First-principles data

## Lu₂ZrN₃ (space group P-3m1)
PET-OMAD-S (machine-learned potential) results
arithmetic mean of the Voigt and Reuss shear moduli: 154.8 GPa
modulus of elasticity (Hill average): 374.6 GPa
elastic tensor component C11: 426.5 GPa
elastic tensor component C12: 115.1 GPa
elastic tensor component C13: 117.1 GPa
elastic tensor component C33: 385.4 GPa

## Rb2AuF (space group R-3m)
SevenNet-l3i5 (machine-learned potential) results
arithmetic mean of the Voigt and Reuss shear moduli: 5.75 GPa
modulus of elasticity (Hill average): 15.06 GPa
elastic tensor component C11: 18.62 GPa
elastic tensor component C12: 10.98 GPa
elastic tensor component C13: 8.88 GPa
elastic tensor component C33: 24.40 GPa

## BaSrZn₂SiAl (space group P3m1)
PET-MAD-S 1.6 (machine-learned potential) results
arithmetic mean of the Voigt and Reuss shear moduli: 23.93 GPa
modulus of elasticity (Hill average): 60.51 GPa
elastic tensor component C11: 80.05 GPa
elastic tensor component C12: 31.94 GPa
elastic tensor component C13: 29.21 GPa
elastic tensor component C33: 53.06 GPa

## Ti₃W₅ (space group Pmm2)
PET-OMAD-S (machine-learned potential) results
arithmetic mean of the Voigt and Reuss shear moduli: 81.38 GPa
modulus of elasticity (Hill average): 217.3 GPa
Poisson's ratio from the Hill-averaged bulk and shear moduli: 0.335
vL (polycrystal): 4.854 km/s
transverse acoustic velocity vT in polycrystalline form: 2.419 km/s
Debye temperature from elastic wave velocities: 321.6 K

## Cu₃SbTe₄ (space group I-42m)
PET-OMAD-S (machine-learned potential) results
arithmetic mean of the Voigt and Reuss shear moduli: 17.12 GPa
modulus of elasticity (Hill average): 46.54 GPa
elastic tensor component C11: 71.32 GPa
elastic tensor component C12: 47.58 GPa
elastic tensor component C13: 46.94 GPa
elastic tensor component C33: 68.70 GPa

## HfTaTi₂N₄ (space group I4/mmm)
PET-OMAD-S (machine-learned potential) results
arithmetic mean of the Voigt and Reuss shear moduli: 138.3 GPa
modulus of elasticity (Hill average): 356.4 GPa
elastic tensor component C11: 602.8 GPa
elastic tensor component C12: 121.3 GPa
elastic tensor component C13: 113.6 GPa
elastic tensor component C33: 622.7 GPa

## ordered Ga₀.₂₅Al₀.₇₅P₀.₇₅Sb₀.₂₅ (space group P3m1)
DFT-PBEsol results
arithmetic mean of the Voigt and Reuss shear moduli: 36.96 GPa
modulus of elasticity (Hill average): 94.98 GPa
elastic tensor component C11: 123.9 GPa
elastic tensor component C12: 52.35 GPa
elastic tensor component C13: 38.82 GPa
elastic tensor component C33: 156.0 GPa

## SrMgIn2 (space group Fm-3m)
SevenNet-0 (machine-learned potential) results
arithmetic mean of the Voigt and Reuss shear moduli: 1.53 GPa
modulus of elasticity (Hill average): 4.53 GPa
elastic tensor component C11: 38.94 GPa
elastic tensor component C12: 32.16 GPa
elastic tensor component C44: 0.84 GPa
Poisson's ratio from the Hill-averaged bulk and shear moduli: 0.478

## Be2Zn3S2Se3 (space group R3m)
PET-OMat-S (machine-learned potential) results
arithmetic mean of the Voigt and Reuss shear moduli: 35.07 GPa
modulus of elasticity (Hill average): 89.45 GPa
elastic tensor component C11: 114.5 GPa
elastic tensor component C12: 41.83 GPa
elastic tensor component C13: 36.27 GPa
elastic tensor component C33: 141.0 GPa

## HfPd₂Si₂ (space group I4/mmm)
PET-OMAD-S (machine-learned potential) results
remark: doubtful: the cell is unstable against strain in DFT
arithmetic mean of the Voigt and Reuss shear moduli: 58.16 GPa
modulus of elasticity (Hill average): 157.1 GPa
elastic tensor component C11: 211.8 GPa
elastic tensor component C12: 149.8 GPa
elastic tensor component C13: 144.3 GPa
elastic tensor component C33: 292.2 GPa

## ZrTiAg (space group I4mm)
PET-OMat-S (machine-learned potential) results
arithmetic mean of the Voigt and Reuss shear moduli: 38.88 GPa
modulus of elasticity (Hill average): 103.2 GPa
elastic tensor component C11: 159.4 GPa
elastic tensor component C12: 41.95 GPa
elastic tensor component C13: 91.37 GPa
elastic tensor component C33: 133.3 GPa

## Ti₂HgI₂Br₂ (space group C2/m)
DFT-PBEsol results
arithmetic mean of the Voigt and Reuss shear moduli: 10.30 GPa
modulus of elasticity (Hill average): 25.26 GPa
ω_max(Γ) of the simulation cell: 302.4 cm^-1
energy of mixing ΔE_mix (reference states: Ti₂HgBr₄ and Ti₂HgI₄, both in space group C2/m): 8.572 meV per atom
Poisson's ratio from the Hill-averaged bulk and shear moduli: 0.226
vL (polycrystal): 2.234 km/s

## Sr2MgLi (space group P4mm)
PET-OMAD-S (machine-learned potential) results
arithmetic mean of the Voigt and Reuss shear moduli: 10.13 GPa
modulus of elasticity (Hill average): 24.71 GPa
elastic tensor component C11: 26.76 GPa
elastic tensor component C12: 7.24 GPa
elastic tensor component C13: 9.79 GPa
elastic tensor component C33: 25.11 GPa

## NaH (space group Fm-3m)
DFT (LDA) results
arithmetic mean of the Voigt and Reuss shear moduli: 22.97 GPa
modulus of elasticity (Hill average): 53.95 GPa
elastic tensor component C11: 55.81 GPa
elastic tensor component C12: 13.49 GPa
elastic tensor component C44: 24.27 GPa
ω_max(Γ) of the simulation cell: 870.8 cm^-1

## Al₂PTaO₈ (space group Cmmm)
SevenNet-l3i5 (machine-learned potential) results
arithmetic mean of the Voigt and Reuss shear moduli: 132.1 GPa
modulus of elasticity (Hill average): 326.9 GPa
Poisson's ratio from the Hill-averaged bulk and shear moduli: 0.237
vL (polycrystal): 8.123 km/s
transverse acoustic velocity vT in polycrystalline form: 4.768 km/s
Debye temperature from elastic wave velocities: 746.2 K

## CsKSe (space group P4/nmm)
PET-OMAD-S (machine-learned potential) results
arithmetic mean of the Voigt and Reuss shear moduli: 6.59 GPa
modulus of elasticity (Hill average): 17.29 GPa
elastic tensor component C11: 25.52 GPa
elastic tensor component C12: 5.75 GPa
elastic tensor component C13: 13.19 GPa
elastic tensor component C33: 25.07 GPa

## Au₅Al (space group Cmmm)
EAM (force field) results
arithmetic mean of the Voigt and Reuss shear moduli: 25.93 GPa
modulus of elasticity (Hill average): 73.38 GPa
Poisson's ratio from the Hill-averaged bulk and shear moduli: 0.415
vL (polycrystal): 3.288 km/s
transverse acoustic velocity vT in polycrystalline form: 1.255 km/s
Debye temperature from elastic wave velocities: 164.8 K

## MoPt₃Cu₂ (space group P4/mmm)
EAM (force field) results
arithmetic mean of the Voigt and Reuss shear moduli: 48.13 GPa
modulus of elasticity (Hill average): 133.4 GPa
elastic tensor component C11: 297.6 GPa
elastic tensor component C12: 123.7 GPa
elastic tensor component C13: 177.4 GPa
elastic tensor component C33: 207.8 GPa

## AgGa₂SbTe₂ (space group I-4m2)
SevenNet-0 (machine-learned potential) results
arithmetic mean of the Voigt and Reuss shear moduli: 12.91 GPa
modulus of elasticity (Hill average): 34.77 GPa
elastic tensor component C11: 56.66 GPa
elastic tensor component C12: 22.93 GPa
elastic tensor component C13: 32.16 GPa
elastic tensor component C33: 53.98 GPa

## MgZnGeSe4 (space group I-4)
PET-MAD-S 1.6 (machine-learned potential) results
arithmetic mean of the Voigt and Reuss shear moduli: 17.97 GPa
modulus of elasticity (Hill average): 45.92 GPa
elastic tensor component C11: 52.00 GPa
elastic tensor component C12: 18.30 GPa
elastic tensor component C13: 30.62 GPa
elastic tensor component C33: 47.91 GPa

## V2AlC (space group R-3m)
PET-OMAD-S (machine-learned potential) results
arithmetic mean of the Voigt and Reuss shear moduli: 74.15 GPa
modulus of elasticity (Hill average): 192.9 GPa
energy relative to the P63/mmc phase: 49.41 meV per atom
Poisson's ratio from the Hill-averaged bulk and shear moduli: 0.301
vL (polycrystal): 7.249 km/s
transverse acoustic velocity vT in polycrystalline form: 3.868 km/s
expt.: V2AlC (211 MAX phase, P63/mmc): Poisson's ratio = 0.2; V2AlC (P63/mmc): shear modulus = 116 GPa, Young's modulus = 277 GPa (polycrystal, ultrasonic speeds of sound), longitudinal speed of sound = 7.989 km/s (polycrystal, ultrasonic speeds of sound), transverse speed of sound = 4.913 km/s (polycrystal, ultrasonic speeds of sound)

## B₂AsP (space group P-4m2)
DFT-r2SCAN results
arithmetic mean of the Voigt and Reuss shear moduli: 154.3 GPa
modulus of elasticity (Hill average): 348.2 GPa
ω_max(Γ) of the simulation cell: 780.0 cm^-1
energy of mixing ΔE_mix (reference states: BP and BAs, both in space group F-43m): 15.96 meV per atom
Poisson's ratio from the Hill-averaged bulk and shear moduli: 0.128
vL (polycrystal): 9.293 km/s

## Hf2SnVO8 (space group Cmm2)
PET-OMat-S (machine-learned potential) results
arithmetic mean of the Voigt and Reuss shear moduli: 96.57 GPa
modulus of elasticity (Hill average): 249.7 GPa
Poisson's ratio from the Hill-averaged bulk and shear moduli: 0.293
vL (polycrystal): 6.635 km/s
transverse acoustic velocity vT in polycrystalline form: 3.590 km/s
Debye temperature from elastic wave velocities: 519.7 K

## Cd₄SO₃ (space group P6₃mc)
PET-MAD-S 1.6 (machine-learned potential) results
arithmetic mean of the Voigt and Reuss shear moduli: 12.63 GPa
modulus of elasticity (Hill average): 36.24 GPa
elastic tensor component C11: 108.3 GPa
elastic tensor component C12: 85.47 GPa
elastic tensor component C13: 82.79 GPa
elastic tensor component C33: 109.1 GPa

## TiV₃Mo₂Ru₂N₄ (space group C2)
PET-MAD-S 1.6 (machine-learned potential) results
arithmetic mean of the Voigt and Reuss shear moduli: 106.5 GPa
modulus of elasticity (Hill average): 277.9 GPa
ω_max(Γ) of the simulation cell: 724.8 cm^-1
energy of mixing ΔE_mix (reference states: Ti₂MoRuN₂ and V₂MoRuN₂, both in space group Imm2): 2.400 meV per atom
Poisson's ratio from the Hill-averaged bulk and shear moduli: 0.304
vL (polycrystal): 6.852 km/s

## NaLiAgAs (space group F-43m)
DFT-PBEsol results
arithmetic mean of the Voigt and Reuss shear moduli: 21.97 GPa
modulus of elasticity (Hill average): 57.72 GPa
elastic tensor component C11: 68.08 GPa
elastic tensor component C12: 43.37 GPa
elastic tensor component C44: 32.28 GPa
Poisson's ratio from the Hill-averaged bulk and shear moduli: 0.314

## WAg₂Cu (space group P4/mmm)
EAM (force field) results
arithmetic mean of the Voigt and Reuss shear moduli: 38.60 GPa
modulus of elasticity (Hill average): 106.5 GPa
elastic tensor component C11: 241.3 GPa
elastic tensor component C12: 83.09 GPa
elastic tensor component C13: 120.6 GPa
elastic tensor component C33: 188.4 GPa

## TaWNiCu (space group Pmmm)
PET-OMat-S (machine-learned potential) results
arithmetic mean of the Voigt and Reuss shear moduli: 65.92 GPa
modulus of elasticity (Hill average): 178.5 GPa
Poisson's ratio from the Hill-averaged bulk and shear moduli: 0.354
vL (polycrystal): 4.521 km/s
transverse acoustic velocity vT in polycrystalline form: 2.150 km/s
Debye temperature from elastic wave velocities: 297.5 K

## Sr₂AgCuSe₄ (space group C2/m)
DFT-PBEsol results
arithmetic mean of the Voigt and Reuss shear moduli: 12.64 GPa
modulus of elasticity (Hill average): 34.49 GPa
Poisson's ratio from the Hill-averaged bulk and shear moduli: 0.364
vL (polycrystal): 3.357 km/s
transverse acoustic velocity vT in polycrystalline form: 1.550 km/s
Debye temperature from elastic wave velocities: 175.2 K

## InSbV2O8 (space group P2)
DFT-PBEsol results
arithmetic mean of the Voigt and Reuss shear moduli: 12.62 GPa
modulus of elasticity (Hill average): 27.80 GPa
Poisson's ratio from the Hill-averaged bulk and shear moduli: 0.102
vL (polycrystal): 2.900 km/s
transverse acoustic velocity vT in polycrystalline form: 1.931 km/s

## Pd₂Ga₂Ge (space group P-3m1)
MACE-MPA-0 (machine-learned potential) results
arithmetic mean of the Voigt and Reuss shear moduli: 26.02 GPa
modulus of elasticity (Hill average): 71.52 GPa
elastic tensor component C11: 119.3 GPa
elastic tensor component C12: 70.21 GPa
elastic tensor component C13: 80.68 GPa
elastic tensor component C33: 168.3 GPa

## La2Sc2Sn2N (space group I4/mmm)
PET-MAD-S 1.6 (machine-learned potential) results
arithmetic mean of the Voigt and Reuss shear moduli: 36.75 GPa
modulus of elasticity (Hill average): 91.01 GPa
elastic tensor component C11: 112.3 GPa
elastic tensor component C12: 46.03 GPa
elastic tensor component C13: 28.03 GPa
elastic tensor component C33: 97.21 GPa